At the r²SCAN+rVV10 level, Cs2BaC2O6 [R-3m, no. 166] shows a calculated band gap of 4.59 eV. At the DFT (r2SCAN) level, Ni3In2 [P63/mmc] shows a formation energy of -0.15 eV per atom. According to r²SCAN+DMFT on the frontier bands at 600 K, paramagnetic, α-AgF2 (bands: r2scan, kelvin: 600) has a paramagnet's gap by DMFT on the frontier bands of 1.7 eV, a paramagnet's lasting local moment along one axis by DMFT on the frontier bands of 1 μB and an instantaneous local moment along one axis by DMFT on the frontier bands of 0.99 μB. In experiments on AgF2 (alpha-AgF2, Pbca), the band gap is 2.2 eV (ceramic, spectroscopic ellipsometry). At the DFT (r2SCAN) level, InRh2Sm2 [P4/mbm, no. 127] (element: H) shows a mean binding energy of the H that fills it of 0.51 eV. According to r²SCAN+U, MnF2·H2O [Amm2, no. 38] has a volume of 10.2 Å³ per atom. According to r²SCAN+U, MnSeO3 [P-31m] has a net magnetic moment of 0.00 μB per atom. At the r²SCAN+rVV10 level, FeKI4 [I41/a, no. 88] shows a net magnetic moment of 0.00 μB per atom. According to DFT (r2SCAN), VMgSiO4 [Imma, no. 74] has a net magnetic moment of 0.00 μB per atom. According to DFT (r2SCAN), Rh4PbBiSb2 [Pm] (no spin) has a density of 11.28 g/cm³, a cohesive energy of 4.37 eV/atom and a states at Fermi level of 0.419 per eV per atom. According to HSE06+D3, AsPTe3 [P1, no. 1] has a formation energy of 0.11 eV per atom. According to DFT (r2SCAN), TiZrSi [P4/nmm, no. 129] (remark: the magnetic order is undecided) has a largest atomic moment of 0.63 μB, a magnetisation of 0.16 T, a size of the spin polarisation at Fermi level of 6 % and a lead of parallel spins over the best other order of -0.6 meV per magnetic atom. According to DFT (r2SCAN), PtZr7Mg2 [P4mm, no. 99] has a formation energy of -0.19 eV per atom. According to PBE+U, Ni7O8 [Fm-3m, no. 225] has a largest atomic moment of 1.69 μB, a magnetisation of 0.00 T and a lead of parallel spins over the best other order of -81 meV per magnetic atom. According to r²SCANh, RbScSe2 [R-3m] has a net magnetic moment of 0.00 μB per atom. According to DFT (r2SCAN), CuBiRaS3 [Cmcm, no. 63] has a volume of 25.0 Å³ per atom. At the DFT (r2SCAN) level, PdSb2O6 [P-31m, no. 162] shows a density of 6.69 g/cm³ and a cohesive energy of 4.13 eV/atom.